Zr$_2$Al$_3$Ni (R-3m)
functional: r2SCAN meta-GGA
V/N: 16.5 Å³ per atom

Sn$_2$Pb$_2$SSe$_3$ (P3m1), P = 3 GPa
functional: DFT-LDA
conduction-band effective mass: 0.18 m_e

ordered Sn$_{0.8}$Ge$_{0.2}$Te (I4/mmm), +1.5% axial strain in the [001] direction
functional: HSE06 hybrid DFT
theoretical E$_g$: 0.31 eV

CaCoNiGe$_2$ (P4$_2$/mmc)
functional: r2SCAN meta-GGA
E$_f$: -0.51 eV atom⁻¹

tetragonal HfO$_2$, +0.8% axial strain in the [110] direction
functional: AK13
conduction-band effective mass: 0.91 m_e

AlB2-type CrB$_2$, (0001) in-plane biaxial strain of -1.5%
functional: DFT (PBEsol)
wavenumber of the lowest-lying optical phonon at the Brillouin zone centre (negative if imaginary): 425.4 1/cm

BaAg2Ge3 (P6/mmm)
functional: SevenNet-l3i5 (machine-learned potential)
V/N: 22.9 Å³ per atom

C2H12B2N2 (P21/c), at 6 GPa
functional: PET-OMAD-S+D3(BJ) (machine-learned potential)
V/N: 5.6 Å³ per atom
experimental value: C2H12B2N2 (P21/c) at ambient pressure: volume = 7.55 Å³/atom (100 K, diffraction)

C7H10O5 (P21), at 6 GPa
functional: HSE06+D3(BJ)
conduction-band effective mass: 3.75 m_e

LaFCl$_2$ (R3m), P = 4 GPa
functional: r2SCAN+D3(BJ)
remark: doubtful: two programs disagree under rev-vdW-DF2
theoretical E$_g$ (direct): 4.821 eV

CrRh$_2$ (Cm)
functional: r2SCAN meta-GGA
theoretical E$_g$: 0.00 eV

CaIn2As2 (P63/mmc)
functional: evGW0@r2SCAN
theoretical E$_g$: 0.61 eV